Simulation summary

Calculations on Zn2Ge2AsP3 (C2) with SCAN yield a hole mass (harmonic mean over directions) of 0.203 m_e.
With LDA, we obtain for 1T-zirconium diselenide a calculated band gap of 0.2 eV. In the lab, ZrSe2 (P-3m1) shows a band gap of 1.1 eV (1T).
Calculations on NbW2MoSi8 (P2/m) (+0.75% biaxial strain in the (010) plane) with LDA yield a density of states within about 0.4 eV of the Fermi level of 0.214 states/eV per atom, an energy relative to the unstrained cell of 2.014 meV/atom and a mean in-plane stress, positive in tension of 3.200 GPa.
With PBE, we obtain for Na2MoO4 (Fd-3m) (+1.5% biaxial strain in the (111) plane) a volume of 14 Å³/atom. In experiments on unstrained Na2MoO4 (Fd-3m), the volume is 13.50 Å³/atom (298 K, diffraction).
With PBE+D3(BJ), we obtain for 3R-MoSSe (R3m) (-2% biaxial strain in the (0001) plane) a lattice constant a of 3.152 Å, a lattice constant c of 18.62 Å, a density of 6.436 g/cm³, a mean distance to the nearest neighbour of 2.431 Å, a shortest distance from Mo to its first shell of neighbours of 2.389 Å and a longest distance from Mo to its first shell of neighbours of 2.514 Å.
Calculations on ZnFeO2 (#123) with rev-vdW-DF2 yield a volume of 10 Å³/atom.
Calculations on In3PAs2 (#119) with r²SCAN+rVV10 yield a bulk modulus of 63 GPa.
Calculations on bismuth selenoiodide (#62) with PBEsol+D3 (remark: doubtful) yield a hole mass (harmonic mean over directions) of 0.504 m_e.
With r2SCAN, we obtain for MnCo3Ni (#160) a volume of 11 Å³/atom.
With PBE, we obtain for GeSiO4 (C2/m) (at 3 GPa) a calculated band gap of 3.1 eV.
Calculations on Mo12Pt2AgAl (#10) (-1% biaxial strain in the (010) plane) with PBE yield a volume of 16 Å³/atom.
Calculations on InGa2PAs2 (Imm2) with PET-OMAD-S (machine-learned potential) yield a shear modulus (Hill average) of 32.43 GPa, a Young's modulus (Hill average) of 83.09 GPa, a Poisson's ratio (Hill average) of 0.281, a Vickers hardness (empirical estimate) of 4.898 GPa, a longitudinal speed of sound in a polycrystal of 4.559 km/s and a transverse speed of sound in a polycrystal of 2.517 km/s.
With PET-OMAD-S (machine-learned potential), we obtain for LiInCl4 (R-3m) (remark: without LO-TO splitting) a top optical phonon of 336 cm-1.
Calculations on Si5CGe4 (#44) (+1.5% biaxial strain in the (001) plane) with PBEsol yield a calculated band gap of 0.0 eV.
Calculations on HfW2TiO8 (#6) (-1% uniaxial strain along [010]) with PBEsol yield a calculated band gap of 0.0 eV.
With PBEsol, we obtain for KH2PO3S (#8) (+1% biaxial strain in the (010) plane, other dimensions held) a mean electron mass of 0.45 m_e.
With r2SCAN, we obtain for CuPt-ordered InGaAs2 (#160) a shear modulus (Hill average) of 35.56 GPa, a Young's modulus (Hill average) of 89.73 GPa, an energy relative to the P3m1 structure of -10.41 meV/atom, a Poisson's ratio (Hill average) of 0.262, a Vickers hardness (empirical estimate) of 5.369 GPa and a longitudinal speed of sound in a polycrystal of 4.509 km/s.
With LAK, we obtain for silver tetrathiophosphate (#31) (remark: doubtful: it includes the strain energy of another functional's geometry) an energy of formation of -0.3 eV/atom.
Calculations on GeSi3C6 (#8) (+2.4% biaxial strain in the (010) plane) with r2SCAN yield a longest distance from C to its first shell of neighbours of 1.646 Å and a strain normal to the (010) plane of -2.589 %.
Calculations on Sr2BiNbO6 (#123) (at 20 GPa) with PBE yield a calculated band gap of 0.0 eV.
Calculations on a sheet of Sn3PbO4 (+1.6% uniaxial strain in its plane, at right angles to a shortest lattice vector) with PET-MAD-S 1.6 (machine-learned potential) (remark: without LO-TO splitting) yield a top optical phonon of 534 cm-1.
With PBE, we obtain for TiHfCN (#123) (-1% biaxial strain in the (001) plane) (remark: without LO-TO splitting) a top optical phonon of 604 cm-1.
Calculations on Nb2CN (#123) (+1.5% shear strain between [001] and [110]) with r2SCAN yield a calculated band gap of 0.0 eV.
With PBE, we obtain for scandium aluminate (#155) (+2.4% uniaxial strain along [0001]) an energy relative to the unstrained cell of 4.643 meV/atom and a uniaxial stress, positive in tension of 6.219 GPa.
With PBE, we obtain for LiGeSi (R3m) an energy of formation of -0.1 eV/atom.
Calculations on a sheet of CoCrCl6 (+4% uniaxial strain along a shortest lattice vector, other dimensions held) with MACE-MPA-0 (machine-learned potential) yield an energy relative to the unstrained cell of 3.305 meV/atom and a uniaxial stress, positive in tension of 0.724 N/m.
With PBEsol, we obtain for InAlS3 (R-3) a lattice constant a of 6.277 Å, a lattice constant c of 17.05 Å, a density of 4.074 g/cm³ and a mean distance to the nearest neighbour of 2.424 Å.
With r2SCAN, we obtain for BiTiO3 (#221) (at 4 GPa) a lattice constant a of 3.917 Å, a density of 8.424 g/cm³, a mean distance to the nearest neighbour of 2.121 Å, a shortest distance from Bi to its first shell of neighbours of 2.770 Å, a longest distance from Bi to its first shell of neighbours of 2.770 Å and a change in volume of -1.959 %.
With r2SCAN, we obtain for a sheet of Sn2BiNbO6 (+0.8% biaxial strain in its plane) an energy relative to the unstrained cell of 1.030 meV/atom and a mean in-plane stress, positive in tension of 1.005 N/m.
With PBE+D3(BJ), we obtain for InGa3Se4 (#156) (-0.75% uniaxial strain along [11-20]) a volume of 25 Å³/atom.
Calculations on ScGa2Al3N6 (#8) with PBE yield an energy of formation of -1.1 eV/atom.
With PW91, we obtain for HfTiSiGe (#6) a calculated band gap of 0.0 eV.